First-principles data

When GaAl2N3 (alloy, P63mc) is measured, the band gap is 4.87 eV (film, optical transmittance and reflectance). We ran DFT-PBE on GaAl2N3 (P3m1) (biaxially strained by +1% in the (0001) plane) and found that its calculated band gap is 3.02 eV. When FeMn3PtNi3 (P-4m2) is calculated with PET-OMat-S (machine-learned potential), the E_form is -0.08 eV atom⁻¹. We ran DFT-PBEsol on TaNb2C3 (C2/m) (C2/m chemical order, 44% hetero-pairs) and found that its volume is 11.0 Å³/atom. When In2GaAlO6 (R3) (ε_[0001] = +1%, uniaxial) is calculated with DFT-PBEsol, the volume is 10.7 Å³/atom. When GaAl3N4 (P-4m2) (biaxially strained by -1.2% in the (110) plane) is calculated with CHGNet 0.3.0 (machine-learned potential), the volume is 10.8 Å³/atom. When YAlN2 (P3m1) is calculated with DFT (LDA) (remark: doubtful: it includes the strain energy of another functional's geometry), the E_form is -1.53 eV atom⁻¹. When Cd5SeTe4 (I4/mmm) (+2% uniaxial strain along [110]) is calculated with SevenNet-l3i5 (machine-learned potential), the volume is 28.1 Å³/atom. We ran PW91 on GeSi3 (Fmm2) (remark: doubtful: the gap is so narrow that the bands may be crossed or inverted) and found that its calculated minimum vertical band gap is 0.412 eV. We ran PBE+D3(BJ) on InGaSeTe (R3m) and found that its E_form is -0.34 eV atom⁻¹. When rutile-type CrO2 is calculated with DFT (LDA) (remark: not the ground state), the near-Fermi-level density of states (DOS, window half-width ≈ 0.2 eV) is 0.734 states/eV per atom and the largest atomic spin magnetic moment is 1.399 Bohr magnetons. We ran r²SCAN+rVV10 on VGe2Sb (P3m1) and found that its calculated band gap is 0.00 eV. When MnCo3PbGa3 (R3) is calculated with PW91, the net magnetic moment μ is 0.63 μB/atom.